Simulation summary

| crystal | symmetry | case | measured | functional | result |
|---|---|---|---|---|---|
| KAlSeS | P-1, triclinic | P-1 order with 71% unlike pairs | - | r2SCAN | relative energy vs. C2 ordering -1.385 meV/atom |
| CsAgF4 | P4/mmm | - | - | PBEsol | computed energy gap 0.0 eV |
| CoCuIn | I4mm | at 8 GPa | - | optB88-vdW | N(E) within ~0.2 eV of EF 0.631 states/eV per atom; average vF 3.178 10⁵ m/s |
| tin dioxide (SnO2) | I4/m, tetragonal | - | SnO2 (P42/mnm): volume 11.91 Å³/atom (diffraction) | r2SCAN | atomic volume 15 Å^3/atom |
| NbW3S4Se4 | Imm2, orthorhombic | +3% uniaxial strain along [001] | - | HSE06+D3(BJ) | computed energy gap 0.0 eV |
| Mg2PbO4 | C2/m, monoclinic | - | - | mTASK | strong optical absorption onset E_onset at 10 μm⁻¹ 3.629 eV; reflectance R at λ = 589 nm 10.52 %; refractive index at a wavelength of 589 nm 1.960; extinction coefficient at 589 nm 0.000; refractive index at a wavelength of 193 nm 1.628; extinction coefficient at 193 nm 0.521 |
| Pd4Cu5 | I4/mmm | - | - | EAM (force field) | G_VRH 36.40 GPa; Hill-averaged Young's modulus 100.8 GPa; elastic tensor component C11 211.9 GPa; elastic tensor component C12 91.20 GPa; elastic tensor component C13 134.5 GPa; elastic tensor component C33 163.4 GPa |
| WNb5Al2 | P-4m2 | on the lattice of WMo5Al2 | - | r2SCAN | N(E) within ~0.2 eV of EF 1.117 states/eV per atom |
| MgCd3S4 | I-42m, tetragonal | - | - | HSE06 | computed energy gap 2.7 eV |
| MgZnLa2Ge2 | Immm, orthorhombic | - | - | HSE06 | softest optical mode frequency at q = 0 (negative if unstable) 72.31 1/cm |
| ZrAg5 | P4/mmm, tetragonal | - | - | EAM (force field) | G_VRH 25.67 GPa; Hill-averaged Young's modulus 70.88 GPa; elastic tensor component C11 129.5 GPa; elastic tensor component C12 67.10 GPa; elastic tensor component C13 96.71 GPa; elastic tensor component C33 119.6 GPa |
| TiNb3CN3 | P3m1 | +1.6% biaxial strain in the (0001) plane | - | PET-OMAD-S (machine-learned potential) | strain energy 4.431 meV/atom; average of the two in-plane principal stresses (tension taken as positive) 4.508 GPa |